Simulation summary

PBEsol run on ZrHfSi₂O₈ [C2/m, #12] finished: volume = 13.1 Å³/atom
PET-OMat-S (machine-learned potential) run on face-centered cubic titanium finished: volume = 17.2 Å³/atom; vs experiment: Ti (P63/mmc): volume 17.66 Å³/atom (diffraction)
PBE run on CoNa₅SO₂ [P4/mmm, #123], (001) plane strained biaxially by -0.5% finished: volume = 19.0 Å³/atom; vs experiment: unstrained CoNa5SO2 (P4/mmm): volume 18.92 Å³/atom (diffraction)
LDA run on In₂PAs [P3m1, #156], -0.5% [0001] uniaxial strain finished: volume = 26.2 Å³/atom
GFN1-xTB (tight binding) run on In5Al2P2As5 [R3m], +1% uniaxial strain along [0001] finished: volume = 25.5 Å³/atom
PET-MAD-S 1.6 (machine-learned potential) run on Ge₂HfTiO₆ [I4mm, #107], at 6 GPa finished: volume = 12.4 Å³/atom
PBE+U run on zirconium orthogermanate [I4̄m2, #119] finished: volume = 13.1 Å³/atom; vs experiment: ZrGeO4 (I41/a): volume 10.41 Å³/atom (diffraction)
rev-vdW-DF2 run on FeSbTe4 [P2/m] finished: volume = 26.6 Å³/atom
rev-vdW-DF2 run on W₂S₃Te [P3m1, #156], +0.5% [11̄00] uniaxial strain finished: volume = 19.7 Å³/atom
revTPSS run on SnSiO₄ [Cmmm, #65] finished: volume = 10.0 Å³/atom
PBEsol run on cubic barium tin oxide, (111) plane strained biaxially by +1% finished: volume = 14.2 Å³/atom; vs experiment: unstrained BaSnO3 (Pm-3m): volume 13.87 Å³/atom (diffraction)
MACE-MPA-0 (machine-learned potential) run on Cd₄SSeTe₂ [P3m1, #156] finished: volume = 32.5 Å³/atom